r2SCAN gives SnGeSeTe (space group R-3m) (R-3m order with 25% unlike pairs) an average volume per atom of 27 Å³ per atom.
optB88-vdW gives cubic SnAuSb (space group F-43m) an average volume per atom of 28 Å³ per atom.
TM gives cubic AlCo2W (space group Fm-3m) (remark: doubtful) an average volume per atom of 12 Å³ per atom.
optPBE-vdW gives stannite-type SnHgCu2Te4 (+1.5% biaxial strain in the (100) plane) an average volume per atom of 32 Å³ per atom.
SevenNet-l3i5 (machine-learned potential) gives tetragonal Sn3CuBa (space group I4mm) an average volume per atom of 28 Å³ per atom.
PET-OMat-S (machine-learned potential) predicts that tetragonal Rh2USi2 (space group I4/mmm) has an average volume per atom of 16 Å³ per atom. As measured, it has a volume of 15.94 Å³/atom (diffraction).
PET-OMAD-S (machine-learned potential) gives rhombohedral In3Pd4Hf (space group R-3m) an average volume per atom of 17 Å³ per atom.
MACE-MPA-0 (machine-learned potential) predicts that Zr10Cu4InGa (space group Cmmm) (at 15 GPa) has an average volume per atom of 17 Å³ per atom.
CHGNet 0.3.0 (machine-learned potential) gives Fe5Co2Pt (space group R3m) (+3% biaxial strain in the (0001) plane) an average volume per atom of 13 Å³ per atom.
PBEsol predicts that WV3O8 (space group P2/m) has an average volume per atom of 10 Å³ per atom.
SevenNet-l3i5 (machine-learned potential) predicts that Al3P2As (space group Immm) has an average volume per atom of 17 Å³ per atom.
HSE06 gives tetragonal Ga4InPSb4 (space group I-4) an average volume per atom of 28 Å³ per atom.
r2SCAN gives tetragonal AsSeO (space group I4/mmm) an average volume per atom of 17 Å³ per atom.
PBEsol predicts that orthorhombic AuNaO2 (space group Cmcm) has an average volume per atom of 15 Å³ per atom.
Hartree-Fock gives tetragonal WK4O5 (space group I4) (-1% biaxial strain in the (110) plane) an average volume per atom of 19 Å³ per atom.
PBEsol predicts that K4CuAgSbBi (space group Cm) (+0.5% uniaxial strain along [001]) has an average volume per atom of 33 Å³ per atom.
r2SCAN gives monoclinic Zr6CN4O (space group C2) (-1.5% biaxial strain in the (001) plane) an average volume per atom of 12 Å³ per atom.
revTPSS gives tetragonal CoIrSc2 (space group P4/mmm) an average volume per atom of 16 Å³ per atom.
r2SCAN gives alpha-cristobalite SiO2 (space group P4_12_12) (remark: doubtful) an average volume per atom of 14 Å³ per atom. As measured, it has a volume of 14.11 Å³/atom (10 K, diffraction).
LAK predicts that FeCo2Ga (space group Fm-3m) (at 6 GPa) has an average volume per atom of 12 Å³ per atom. When FeCo2Ga (Fm-3m) at ambient pressure is measured, the volume is 11.80 Å³/atom (diffraction).
PET-MAD-S 1.6 (machine-learned potential) predicts that monoclinic In3Sc2YN6 (space group Cm) has an average volume per atom of 13 Å³ per atom.
r2SCAN+rVV10 predicts that rhombohedral ZrIn2I6 (space group R-3) has an average volume per atom of 40 Å³ per atom.
PET-MAD-S 1.6 (machine-learned potential) predicts that rhombohedral Ga3AuZr2 (space group R-3m) (+1.2% biaxial strain in the (11-20) plane) has an average volume per atom of 18 Å³ per atom.
PBEsol predicts that tetragonal Cu2SrO2 (space group I4_1/amd) has an average volume per atom of 14 Å³ per atom.